First-principles data

r2SCAN+rVV10 predicts that TmAgTe2 (P3m1, no. 156) (remark: 4f levels left out) has a calculated energy gap of 1.34 eV.

r2SCAN+rVV10 predicts that TbCo3B2 (P6/mmm) (remark: 4f levels left out) has a calculated energy gap of 0.00 eV.

HSE06 hybrid DFT predicts that CoBO3 (P-31c) has a calculated energy gap of 3.43 eV.

r2SCAN+rVV10 predicts that NaGe3N4 (Pbca, no. 61) has a calculated energy gap of 2.70 eV.

HSE06 hybrid DFT gives EuBe8As2P4 (Immm, no. 71) a calculated energy gap of 0.21 eV.

r2SCAN+rVV10 gives CdZnSi2As4 (I-4, no. 82) a calculated energy gap of 1.34 eV.

HSE06+D3 gives AgAuGa2Te4 (I-4, no. 82) a calculated energy gap of 0.90 eV.

HSE06 hybrid DFT predicts that Cs4TlZr7Ti4Nb7O42 (P1, no. 1) has a calculated energy gap of 4.86 eV.

When Ge2SeS (alloy, Pnma) is measured, the band gap is 1.28 eV (optical absorption). HSE06 hybrid DFT predicts that Ge2SeS (R3m, no. 160) has a calculated energy gap of 0.71 eV.

HSE06 hybrid DFT predicts that NaGeN (P6_3mc, no. 186) has a calculated energy gap of 2.50 eV.

r2SCAN meta-GGA predicts that Mo4SiO8 (F-43m) has a calculated energy gap of 1.19 eV.

When AgGaTe2 (I-42d) is measured, the band gap is 1.36 eV. an optimally tuned hybrid with spin-orbit coupling predicts that AgGaTe2 (I-42d) has a calculated energy gap of 1.14 eV.

r2SCAN meta-GGA gives CaTiTa3V2Co2Ru4Sb7 (R3m, no. 160) a calculated energy gap of 0.36 eV.

HSE06 hybrid DFT predicts that Ba2Te7O16 (P1, no. 1) has a calculated energy gap of 4.07 eV.

r2SCAN+U predicts that NaV4O9 (Pc, no. 7) has a calculated energy gap of 0.88 eV.

HSE06 hybrid DFT predicts that Sr2Ti3O8 (Cmm2, no. 35) has a calculated energy gap of 3.17 eV.